Q: What does r2SCAN0 give for BaScGeF (P4/nmm)?
A: The calculated direct band gap is 2.253 eV.

Q: What does SCAN0 give for InAlAs2 (P3m1)?
A: The calculated direct band gap is 2.142 eV.

Q: What does hybrid DFT (HSE06) give for orthorhombic scandium(III) selenide (Sc2Se3) (Fddd) (+1.5% uniaxial strain parallel to [001])?
A: The calculated direct band gap is 1.474 eV.
Experimentally, unstrained Sc2Se3 (Fddd) has a band gap of 2.13 eV.

Task: estimate the mBJ result for HfSiO4 (Cmmm) (+1.2% biaxial strain in the (010) plane).
Answer: calculated direct band gap 3.541 eV

Task: estimate the DFT (r2SCAN) result for trigonal F6LiTiTl (P312) (+3% biaxial strain parallel to (0001), zero out-of-plane strain).
Answer: calculated direct band gap 3.962 eV

Q: What does rev-vdW-DF2 give for rhombohedral hafnium diselenide (HfSe2) (R-3m)?
A: The calculated direct band gap is 1.333 eV.
In experiments on HfSe2 (1T, P-3m1), the smallest direct gap is 2.02 eV (reflectivity).

Q: What does HSE06+D3 give for LaHAt2 (R3m) (on the lattice of LaFAt2)?
A: The calculated direct band gap is 3.680 eV, the arithmetic mean of the Voigt and Reuss shear moduli is 8.56 GPa, the polycrystalline Young's modulus (Hill) is 21.11 GPa, the c11 is 54.90 GPa, the c12 is 12.13 GPa and the c13 is 2.15 GPa.

Q: What does HSE06+D3(BJ) give for cubic tetracyanoethylene (C6N4) (Pm-3m)?
A: The calculated direct band gap is 4.667 eV, the arithmetic mean of the Voigt and Reuss shear moduli is 366.7 GPa, the polycrystalline Young's modulus (Hill) is 850.3 GPa, the energy relative to the P21/c phase is -376.9 meV atom⁻¹, the νH is 0.159 and the longitudinal wave speed cL in a polycrystal is 16.46 km/s.

Q: What does DFT (PBEsol) give for Mg2Hg2S3Se (Cmm2) (on the lattice of Mg2Cd2S3Se)?
A: The calculated direct band gap is 0.898 eV.

Q: What does GLLB-SC give for chalcopyrite magnesium germanium arsenide (under 2 GPa pressure)?
A: The calculated direct band gap is 1.846 eV.

Q: What does vdW-DF give for trigonal HfSSe5Sn2 (P3m1) (-1.5% uniaxial strain parallel to [1-100])?
A: The calculated direct band gap is 1.098 eV.

Task: estimate the HSE06+D3 result for monoclinic hafnium trisulfide (HfS3) (P21/m) (+1% uniaxial strain parallel to [010]).
Answer: calculated direct band gap 2.041 eV, ΔE vs. the undeformed cell 0.929 meV atom⁻¹ and σ (uniaxial, tension positive) 1.527 GPa
In experiments on HfS3 (monoclinic ZrSe3-type, P21/m), the smallest direct gap is 2.3 eV (nanostructure, UV-vis-NIR absorption).

Task: estimate the HSE06+D3(BJ) result for Mo3SSe5 (Cm).
Answer: calculated direct band gap 1.942 eV

Q: What does AM05 give for 3C-silicon carbide (F-43m)?
A: The calculated direct band gap is 4.449 eV.
In experiments on it, the smallest direct gap is 5.8 eV (3C, X5v-X1c critical point transition, assigned with band calculation, reflectivity).

Q: What does DFT (r2SCAN) give for Ta2O5 (Pbam) (+2% uniaxial strain along [100], other dimensions held)?
A: The calculated direct band gap is 3.472 eV.
Experiment gives unstrained Ta2O5 (Amm2) a band gap of 4.0 eV (powder, diffuse reflectance).

Task: estimate the evGW0@r2SCAN result for orthorhombic MgOS (Imm2).
Answer: calculated direct band gap 4.172 eV